DFT results

1. trigonal SiGe₄C (P3m1, no. 156): hybrid DFT (HSE06) mean atomic volume 18.7 Å3/atom
2. orthorhombic Ba₂GaSi₅In₂ (Amm2, no. 38): PET-OMat-S (machine-learned potential) mean atomic volume 24.0 Å3/atom
3. orthorhombic SnTi₃ (Cmcm, no. 63): PET-OMAD-S (machine-learned potential) mean atomic volume 17.3 Å3/atom
4. hexagonal SrSb (P6₃/mmc, no. 194): TM mean atomic volume 36.4 Å3/atom
5. δ-SnAu (P6₃/mmc, no. 194): PET-MAD-S 1.6 (machine-learned potential) mean atomic volume 23.0 Å3/atom [lab value: volume = 22.35 Å³/atom (diffraction)]
6. CaBiN (Pmmn): DFT (r2SCAN) mean atomic volume 21.8 Å3/atom
7. tetragonal WSiO₄ (I4₁md, no. 109): SOGGA mean atomic volume 9.4 Å3/atom
8. monoclinic NaYS₂ (P2/m, no. 10): DFT (PBEsol) mean atomic volume 23.3 Å3/atom [lab value: NaYS2 (R-3m): volume = 22.49 Å³/atom (302 K, diffraction)]
9. rhombohedral caesium hexachloroantimonate (CsSbCl₆) (R-3, no. 148), +1.2% biaxial strain in the (0001) plane: WC mean atomic volume 31.2 Å3/atom
10. β-dimagnesium silicide, +3% biaxial strain in the (110) plane: PBEsol+D3(BJ) mean atomic volume 21.3 Å3/atom [lab value: unstrained Mg2Si (Fm-3m): volume = 21.34 Å³/atom (diffraction)]
11. orthorhombic indium monoiodide (InI) (Cmme, no. 67): rVV10 mean atomic volume 38.7 Å3/atom [lab value: InI (Cmcm): volume = 37.35 Å³/atom (diffraction)]
12. BaSrScSbO6 (Cm): hybrid DFT (HSE06) mean atomic volume 13.4 Å3/atom
13. tetragonal ordered Mg₀.₂Zn₀.₈O (I4/mmm, no. 139): DFT (r2SCAN) mean atomic volume 9.6 Å3/atom
14. monoclinic CuTa₂ (P2₁/m, no. 11): DFT (r2SCAN) mean atomic volume 15.9 Å3/atom
15. austenitic GaNi₂Mn: hybrid DFT (HSE06) (remark: doubtful) mean atomic volume 12.6 Å3/atom
16. rhombohedral HgPb₃Se₂Te₂ (R-3m, no. 166): hybrid DFT (HSE06) mean atomic volume 30.2 Å3/atom
17. trigonal ordered Cd₀.₄Zn₀.₆ (P-3m1, no. 164): DFT (r2SCAN) mean atomic volume 19.1 Å3/atom
18. alpha-SrSiO3 (C2/c): rigid-ion Morse (force field) mean atomic volume 15.4 Å3/atom [lab value: volume = 14.92 Å³/atom (293 K, diffraction)]
19. rhombohedral ordered Cd₀.₂₅Zn₀.₇₅S₀.₇₅Se₀.₂₅ (R3m, no. 160): DFT (PBEsol) mean atomic volume 21.3 Å3/atom
20. SrCa3Ge2O8 (Pm): r2SCAN0 mean atomic volume 12.0 Å3/atom
21. monoclinic ordered PtGeTe₀.₅S₀.₅ (P2₁, no. 4): GAM mean atomic volume 20.5 Å3/atom
22. tetragonal Zn₃Au₂Rh (P4/mmm, no. 123): DFT (PBEsol) mean atomic volume 14.6 Å3/atom
23. monoclinic CdTi₅ (P2/m, no. 10): hybrid DFT (HSE06) mean atomic volume 17.6 Å3/atom
24. monoclinic Tl₄NaBr₃I₂ (C2/m, no. 12): hybrid DFT (HSE06) mean atomic volume 39.5 Å3/atom